crystal & symmetry & case & method & result & experiment \\
\hline
hexagonal intermetallic SrPt3Cu2 & P6/mmm, No. 191 & - & GGA-PBEsol & (ρλ)_c 17.09 10⁻¹⁶ Ω m²; Poisson's ratio from the Hill-averaged bulk and shear moduli 0.302; isotropic aggregate VP 4.378 km s⁻¹; transverse wave speed cT in a polycrystalline solid 2.330 km s⁻¹; Debye temperature derived from elastic moduli 301.0 K & - \\
Ga3AlN4 & Cm & - & LDA & calculated smallest valence-to-conduction band gap at the same k-point 0.983 eV & Ga3AlN4 (alloy, P63mc): band gap = 3.95 eV (film, 106 nm, 300 K, spectroscopic ellipsometry) \\
triclinic AlGaZnSeTe3 & P1, No. 1 & - & GGA-PBEsol & B0 36 GPa & - \\
rhombohedral beryllium mercury zinc telluride BeHg2ZnTe4 & R3m, No. 160 & biaxial ε∥ = +1.2%, (10-10) plane & GGA-PBEsol & energy difference ΔE with respect to the unstrained lattice 2.067 meV per atom; direction-averaged in-plane stress σip (positive for tension) 0.932 GPa & - \\